Simulation summary

Mo4S5Te3 (Pm), +2% uniaxial strain along [010] / PBE+D3(BJ) / a-axis length 5.629 Å / lattice parameter b 3.338 Å / lattice parameter c 12.78 Å / crystallographic density Dx 6.410 g/cc / average nearest-neighbour interatomic distance 2.478 Å / shortest Te–neighbor distance in the first coordination shell 2.685 Å
CdMg4S4Te (R3m), +2% biaxial strain in the (0001) plane, other dimensions held / PBE / E(ε) − E(0) 6.708 meV/atom / avg. in-plane stress (+ = tension) 2.120 GPa
Sc5AlN6 (R3, No. 146) / PBE / cell volume per atom 13.0 Å³ per atom
CrMoCN (P3m1, No. 156), +1% biaxial strain parallel to (0001) / PBEsol / lattice strain Δd/d0 of the (0001) planes -1.059 %
HfZr2TiO8 (Amm2, No. 38) / HSE06 / computed smallest direct gap 4.467 eV
IrCo3Si4 (R3, No. 146), uniaxial strain ε = +1% along [0001] / rVV10 / cell volume per atom 11.8 Å³ per atom
BaPbTi2O6 (Pmm2) / HSE06 / computed bandgap energy 3.28 eV
Al3GaN4 (Pm-3m, No. 221), at p = 16 GPa / SCAN / computed smallest direct gap 2.951 eV; vs measured: Al0.75Ga0.25N (alloy, wurtzite, P63mc): band gap 5.25 eV (film, 300 K, deep-UV photoluminescence)
Si2CGe (Cm), +1.2% uniaxial strain along [100] / PBE+D3(BJ) / computed bandgap energy 0.00 eV
K3AuH4O4 (Imm2) / HSE06@PBE / computed bandgap energy 1.42 eV
Mg3SnZr2O9 (Cmmm), at 12 GPa / r²SCAN / cell volume per atom 12.4 Å³ per atom
cubic barium titanium oxide (Pm-3m, No. 221) / PW91 / Poisson's ratio from the Hill-averaged bulk and shear moduli 0.234 / polycrystalline longitudinal sound velocity 7.212 km s⁻¹ / transverse acoustic velocity vT in polycrystalline form 4.247 km s⁻¹ / Debye temperature derived from elastic moduli 595.6 K; vs measured: BaTiO3 (P4mm): Poisson's ratio 0.3 (ceramic, approximate value), longitudinal speed of sound 5.65 km/s (density 5.5 g/cm3), transverse speed of sound 2.9 km/s
Fe5Ni3 (C222) / SevenNet-0 (machine-learned potential) / heat of formation -0.06 eV per atom
Ga4SbAs3 (P-43m, No. 215) / r²SCAN / Poisson's ratio from the Hill-averaged bulk and shear moduli 0.234 / Vickers hardness (empirical model) 6.533 GPa / polycrystalline longitudinal sound velocity 4.823 km s⁻¹ / transverse acoustic velocity vT in polycrystalline form 2.841 km s⁻¹ / Debye temperature derived from elastic moduli 324.0 K
Ag2PdSn (Pm, No. 6), -1.5% biaxial strain parallel to (100) / r²SCAN / cell volume per atom 17.7 Å³ per atom
ZrPCl (P-4m2, No. 115) / LDA / hole effective mass (harmonic mean over directions) 0.954 m0
Ag2CdMg (P4/mmm, No. 123) / LDA (remark: doubtful: it includes the strain energy of another functional's geometry) / heat of formation -0.15 eV per atom
FePI (Pmn21, No. 31), uniaxial strain ε = +2% along [010] / r²SCAN / E(ε) − E(0) 1.829 meV/atom / uniaxial stress (tension positive) 1.620 GPa
cubic double perovskite barium yttrium niobate, +1% biaxial strain parallel to (111) / PBEsol (remark: doubtful: the result may have an error that comes from the set-up or the analysis) / hole effective mass (harmonic mean over directions) 1.469 m0
Sr2SnNbO6 (P4/mmm, No. 123) / SevenNet-l3i5 (machine-learned potential) / G_VRH 72.68 GPa / Hill-averaged Young's modulus 187.3 GPa / c11 298.4 GPa / c12 68.81 GPa / c13 83.36 GPa / c33 263.0 GPa
KCd4P3 (R-3m, No. 166) / PET-OMAD-S (machine-learned potential) (remark: without LO-TO splitting) / maximum zone-center phonon frequency (no LO-TO splitting) 269 1/cm
Ti4TaGa4Al (C2/m, No. 12), uniaxial strain ε = +1% along [001] / PBE / a-axis length 8.980 Å / lattice parameter b 3.967 Å / lattice parameter c 9.035 Å / crystallographic density Dx 6.998 g/cc / average nearest-neighbour interatomic distance 2.804 Å / shortest Ti–neighbor distance in the first coordination shell 2.800 Å
TaNbSiGe (Pmm2, No. 25), at p = 3 GPa / CHGNet 0.3.0 (machine-learned potential) (remark: doubtful: it relaxed to a cell whose proportions differ from the given one's by over 8%) / cell volume per atom 16.5 Å³ per atom
2H-germanium, -2% biaxial strain parallel to (0001) / PBE+rVV10L / E(ε) − E(0) 9.907 meV/atom / avg. in-plane stress (+ = tension) -3.409 GPa